At the HSE03+SOC level, K₅AuO₂Se [P4/mmm] (cell parameters taken from K₅AuO₂Te) shows a theoretical smallest direct gap of 2.405 eV.
According to r²SCAN, HfRh [Pmma] has a cell volume per atom of 17 Å³ per atom. In the lab, HfRh (Pm-3m) shows a volume of 16.80 Å³/atom (diffraction).
At the HSE level, MgZrNi₂ [Immm] shows a cell volume per atom of 15 Å³ per atom.
According to MACE-MPA-0 (machine-learned potential), Ca₆AlPbO₂ [Fm3̄m] has a cell volume per atom of 23 Å³ per atom.
According to r²SCAN, beta-silver aluminum oxide (uniaxially strained by +4.5% along [001], zero transverse strain) has a lowest zone-centre optic mode frequency (negative when imaginary) of 46.55 cm-1, an average high-frequency dielectric constant of 3.891 and a zero-frequency electronic refractive index (directional average) of 1.973.
According to GGA-PBEsol, TaW₂N₃ [P31m] has a theoretical Eg of 0.0 eV.
At the GGA-PBEsol level, SbGaO₃ [Pcca] shows a cell volume per atom of 13 Å³ per atom.
At the r²SCAN level, Ta₂Si (ditantalum silicide) [I4/mcm] (+2.4% biaxial strain parallel to (110)) shows an εzz (z normal to the (110) plane) of -1.644 %.
At the GGA-PBEsol level, TiNiCuZn [F4̄3m] (remark: without LO-TO splitting) shows a highest phonon wavenumber at q = 0 (without LO–TO splitting) of 264 cm-1.
According to PET-OMAD-S (machine-learned potential), Ba2AsI [R-3m] has a compression modulus of 24 GPa.
According to GGA-PBEsol, MgHg4Se3Te2 [R3m] has a C44 of 11.39 GPa, a Poisson's ratio (Voigt–Reuss–Hill average) of 0.366, a polycrystalline P-wave velocity of 2.961 km s⁻¹, a transverse wave speed cT in a polycrystalline solid of 1.361 km s⁻¹ and an elastic-constant Debye temperature TD of 145.9 K.
At the r²SCAN level, GaAl₂P₃ [Imm2] shows a cell volume per atom of 20 Å³ per atom.
According to GGA-PBEsol, Ti6PdSn [Pm-3] has a formation energy of -0.4 eV/atom.
At the r²SCAN level, LaAg₂Al₃ [P6/mmm] (cell parameters taken from LaPd₂Al₃) shows an intrinsic resistivity at 300 K of 15 uOhm cm.
According to GGA-PBEsol, Co₂Fe [C2/c] has a lowest zone-centre optic mode frequency (negative when imaginary) of 94.21 cm-1.
According to LDA, Ga₆PAs₅ [C222] (cell parameters taken from Al₆PAs₅) has a theoretical Eg of 0.6 eV.